First-principles data

Crystal, Space group, experiment, Theory, Cell volume per atom [Å3/atom]
Ruddlesden-Popper strontium orthotitanate, "I4/mmm, no. 139", volume = 13.58 Å³/atom (diffraction), vdW-DF3-opt2, 14
tungsten disulfide (WS2), "R3m, no. 160", volume = 17.74 Å³/atom (diffraction), HSE06+D3, 17